Calculated properties

[PBE0] olivine lithium nickel phosphate: calculated band gap = 6.31 eV; vs measured: optical gap = 5.1 eV (powder, main absorption edge in diffuse reflectance)
[r²SCAN0] inyoite (CaB3O3(OH)5·4H2O): calculated band gap = 8.00 eV